Calculated properties

crystal  symmetry  system  theory  atomic volume [Å3/atom]  lab value
tetragonal Pd2AgHg  P4/mmm  -  HSE12s  16.9  -
hexagonal CrC  P6_3/mmc  -  DFT-PBEsol  8.1  -
monoclinic Ca2ZrPbO6  C2/m  -  DFT-r2SCAN  13.6  -
TiSiO4  I41md  -  PET-OMat-S (machine-learned potential)  9.3  -
monoclinic Mg2TiNb2In  Cm  periodic 2/2 multilayer  PET-OMat-S (machine-learned potential)  19.8  -
SrRhNiSb2  P4/nmm  -  SevenNet-l3i5 (machine-learned potential)  21.7  -
tetragonal AlAs  P4_2/mnm  -  DFT-PBEsol  24.1  AlAs (F-43m): volume 22.67 Å³/atom (diffraction)
tetragonal MgCu2SnS4  P-42m  -  MACE-MPA-0 (machine-learned potential)  21.1  -
hexagonal TiN  P-62m  -  vdW-DF3-opt2  10.4  TiN (Fm-3m): volume 9.49 Å³/atom (diffraction)
orthorhombic HfZrGa2Sn4  Cmme  periodic 2/2 multilayer  DFT-PBEsol  21.0  -
orthorhombic Mo2NiPt  Pmm2  periodic 3/3 multilayer  DFT-PBEsol  13.9  -
KNaCu2TeSe  P3m1  1 + 1 superlattice  DFT-PBEsol  23.7  -